Simulation summary

tetragonal SnCu₂MgTe₄ [I-4]
functional: DFT (PBEsol)
D_calc: 5.524 g/cm³
average nearest-neighbor distance: 2.611 Å
unit cell dimension a: 6.169 Å
cell length c: 12.33 Å
mean bond length between the Sn site and its 4 nearest neighbours: 2.816 Å

tetragonal Au₂Hf [I4/mmm]
functional: DFT (PBEsol)
D_calc: 17.74 g/cm³
average nearest-neighbor distance: 2.870 Å
unit cell dimension a: 3.518 Å
cell length c: 8.658 Å
mean bond length between the Hf site and its 10 nearest neighbours: 2.880 Å
lab value: a = 3.527, c = 8.663 Å (MoSi2 type)

tetragonal NbTiBa₂O₆ [P4/mmm]
functional: DFT (PBEsol)
D_calc: 6.456 g/cm³
average nearest-neighbor distance: 2.174 Å
unit cell dimension a: 4.038 Å
cell length c: 8.066 Å
mean bond length between the Ti site and its 6 nearest neighbours: 2.018 Å

perovskite potassium nickel trifluoride, -2.4% uniaxial strain along [110]
functional: DFT (PBE)
D_calc: 3.897 g/cm³
average nearest-neighbor distance: 2.175 Å
shortest K nearest-neighbour distance: 2.798 Å
distance from K to its farthest first-shell neighbor: 2.895 Å
average lateral strain: 0.693 %
lab value: unstrained KNiF3 (cubic perovskite, Pm-3m): density 3.986 g/cm³ (298 K, X-ray density)

hexagonal NbTa₅P₆ [P-6]
functional: DFT (PBE)
D_calc: 8.998 g/cm³
average nearest-neighbor distance: 2.448 Å
unit cell dimension a: 6.193 Å
cell length c: 6.576 Å
mean bond length between the P site and its 5 nearest neighbours: 2.504 Å

Pb2TiSnO6 [I4/m]
functional: DFT (PBEsol)
D_calc: 8.848 g/cm³
average nearest-neighbor distance: 2.104 Å
unit cell dimension a: 5.612 Å
cell length c: 8.067 Å
mean bond length between the Pb site and its 12 nearest neighbours: 2.828 Å

monoclinic NaBaSi₄ [P2/m]
functional: DFT (PBEsol)
D_calc: 3.214 g/cm³
average nearest-neighbor distance: 2.626 Å
unit cell dimension a: 5.335 Å
lattice constant b: 3.959 Å
cell length c: 6.678 Å
interaxial angle β in the conventional cell: 92.75 degrees

monoclinic ZrHfSe₂Te₂ [P2/m]
functional: DFT (r2SCAN)
D_calc: 6.327 g/cm³
average nearest-neighbor distance: 2.748 Å
unit cell dimension a: 6.735 Å
lattice constant b: 3.901 Å
cell length c: 6.833 Å
interaxial angle β in the conventional cell: 93.33 degrees

WC-type molybdenum mononitride [P-6m2]
functional: DFT (PBE)
D_calc: 8.984 g/cm³
average nearest-neighbor distance: 2.185 Å
unit cell dimension a: 2.870 Å
cell length c: 2.849 Å
mean bond length between the N site and its 6 nearest neighbours: 2.185 Å
lab value: a = 2.86, c = 2.804 Å (WC type); MoN (hexagonal): density 9.18 g/cm³ (theoretical density)

Ca2ZrSnO6 [P4/mmm]
functional: DFT (PBEsol)
D_calc: 4.788 g/cm³
average nearest-neighbor distance: 2.184 Å
unit cell dimension a: 4.072 Å
cell length c: 8.076 Å
mean bond length between the Ca site and its 12 nearest neighbours: 2.871 Å

Ti3TaSi8 [C222]
functional: DFT (PBEsol)
D_calc: 5.443 g/cm³
average nearest-neighbor distance: 2.528 Å
unit cell dimension a: 8.214 Å
lattice constant b: 8.539 Å
cell length c: 4.778 Å
mean bond length between the Ta site and its 10 nearest neighbours: 2.686 Å

indium(III) antimonide-I
functional: DFT (PBEsol)
remark: doubtful
D_calc: 5.733 g/cm³
lab value: density 5.789 g/cm³ (cubic, single crystal, 298 K)

NbWSe4 [P-6m2]
functional: PBE+D3(BJ)
D_calc: 8.039 g/cm³
average nearest-neighbor distance: 2.562 Å
unit cell dimension a: 3.345 Å
cell length c: 12.63 Å
mean bond length between the Nb site and its 6 nearest neighbours: 2.577 Å

cubic BST50 (BaSrTi₂O₆) [Fm-3m], +3% biaxial strain in the (001) plane
functional: DFT-LDA
D_calc: 5.555 g/cm³
average nearest-neighbor distance: 2.130 Å
shortest Ti nearest-neighbour distance: 1.921 Å
distance from Ti to its farthest first-shell neighbor: 2.013 Å
strain component in the direction normal to (001): -1.737 %

antiperovskite Sc3InN [Pm-3m]
functional: DFT (PBE)
D_calc: 4.890 g/cm³
average nearest-neighbor distance: 2.422 Å
unit cell dimension a: 4.474 Å
mean bond length between the Sc site and its 2 nearest neighbours: 2.237 Å
lab value: a = 4.45 Å (powder)

orthorhombic WCdMg₂Te₆ [Imm2]
functional: DFT (r2SCAN)
D_calc: 4.807 g/cm³
average nearest-neighbor distance: 2.680 Å
unit cell dimension a: 8.506 Å
lattice constant b: 8.807 Å
cell length c: 10.24 Å
average first-shell bond length around the Te site: 2.883 Å

cubic dicobalt phosphide (Co₂P) [Fm-3m], +1.5% biaxial strain in the (001) plane
functional: DFT (PBEsol)
D_calc: 7.315 g/cm³
average nearest-neighbor distance: 2.222 Å
shortest P nearest-neighbour distance: 2.222 Å
distance from P to its farthest first-shell neighbor: 2.222 Å
strain component in the direction normal to (001): -0.834 %
lab value: unstrained Co2P (Pnma): density 7.55 g/cm³ (X-ray)

Pb2Mg2S3Se [P3m1]
functional: DFT (PBEsol)
D_calc: 4.615 g/cm³
average nearest-neighbor distance: 2.594 Å
unit cell dimension a: 4.196 Å
cell length c: 15.06 Å
mean bond length between the Mg site and its 4 nearest neighbours: 2.507 Å

monoclinic ordered Ga₀.₅Sc₀.₅N [Cm]
functional: DFT (PBE)
D_calc: 4.504 g/cm³
average nearest-neighbor distance: 2.011 Å
unit cell dimension a: 11.08 Å
lattice constant b: 3.334 Å
cell length c: 5.788 Å
interaxial angle β in the conventional cell: 100.2 degrees

AgMnF4 [P-43m]
functional: DFT (PBEsol)
D_calc: 3.788 g/cm³
average nearest-neighbor distance: 1.914 Å
unit cell dimension a: 4.713 Å
mean bond length between the Ag site and its 4 nearest neighbours: 2.231 Å

NbCo [Pm-3m]
functional: DFT (PBEsol)
D_calc: 8.977 g/cm³
average nearest-neighbor distance: 2.633 Å
unit cell dimension a: 3.040 Å
mean bond length between the Nb site and its 8 nearest neighbours: 2.633 Å

Hf2ZrGeO8 [R3m]
functional: DFT (r2SCAN)
D_calc: 8.628 g/cm³
average nearest-neighbor distance: 2.110 Å
unit cell dimension a: 3.557 Å
cell length c: 34.18 Å
mean bond length between the Ge site and its 8 nearest neighbours: 2.089 Å

tetragonal Fe₃Mn [P4/mmm]
functional: DFT (PBEsol)
D_calc: 8.593 g/cm³
average nearest-neighbor distance: 2.406 Å
unit cell dimension a: 2.766 Å
cell length c: 5.618 Å
minimum Fe–neighbor distance d_min: 2.403 Å

cubic manganese gallium nitride (Mn₃GaN) [Pm-3m], +1.5% biaxial strain in the (001) plane
functional: DFT (PBE)
D_calc: 7.519 g/cm³
average nearest-neighbor distance: 2.050 Å
shortest Mn nearest-neighbour distance: 1.872 Å
distance from Mn to its farthest first-shell neighbor: 1.915 Å
strain component in the direction normal to (001): -0.769 %

hexagonal AlB₅P₆ [P-62m]
functional: PBE+D3(BJ)
D_calc: 2.264 g/cm³
average nearest-neighbor distance: 1.895 Å
unit cell dimension a: 5.765 Å
cell length c: 6.800 Å
average first-shell bond length around the P site: 1.877 Å

rhombohedral Be₂SeSO₂ [R3m]
functional: DFT (PBEsol)
D_calc: 3.773 g/cm³
average nearest-neighbor distance: 1.883 Å
unit cell dimension a: 3.278 Å
cell length c: 22.85 Å
mean bond length between the Be site and its 3 nearest neighbours: 2.125 Å

YMnS3 [P63/mmc]
functional: DFT (PBE)
D_calc: 3.595 g/cm³
average nearest-neighbor distance: 2.442 Å
unit cell dimension a: 4.177 Å
cell length c: 14.67 Å
average first-shell bond length around the S site: 2.387 Å

trigonal Zn₆Se₅Te [P3m1]
functional: DFT (PBE)
D_calc: 5.158 g/cm³
average nearest-neighbor distance: 2.498 Å
unit cell dimension a: 4.102 Å
cell length c: 20.21 Å
mean bond length between the Zn site and its 4 nearest neighbours: 2.518 Å

hexagonal aluminium selenide (Al₂Se₃) [P6₁]
functional: DFT (PBEsol)
D_calc: 3.991 g/cm³
average nearest-neighbor distance: 2.394 Å
unit cell dimension a: 6.812 Å
cell length c: 18.07 Å
average first-shell bond length around the Al site: 2.469 Å
lab value: Al2Se3 (defect wurtzite, P63mc): density 3.91 g/cm³

W3SeO12 [P4]
functional: DFT (PBEsol)
D_calc: 6.752 g/cm³
average nearest-neighbor distance: 1.801 Å
unit cell dimension a: 5.142 Å
cell length c: 7.652 Å
mean bond length between the Se site and its 5 nearest neighbours: 1.773 Å

cubic perovskite cadmium titanium oxide
functional: DFT (r2SCAN)
D_calc: 6.056 g/cm³
average nearest-neighbor distance: 2.085 Å
unit cell dimension a: 3.851 Å
mean bond length between the Ti site and its 6 nearest neighbours: 1.925 Å
lab value: a = 3.75 Å (diffraction); CdTiO3 (perovskite, Pnma): density 6.32 g/cm³

gamma-nickel, +1.6% uniaxial strain along [001]
functional: DFT (PBEsol)
D_calc: 9.354 g/cm³
average nearest-neighbor distance: 2.434 Å
shortest Ni nearest-neighbour distance: 2.434 Å
distance from Ni to its farthest first-shell neighbor: 2.461 Å
average lateral strain: -0.565 %
lab value: unstrained Ni (fcc, Fm-3m): density 8.9 g/cm³ (298 K)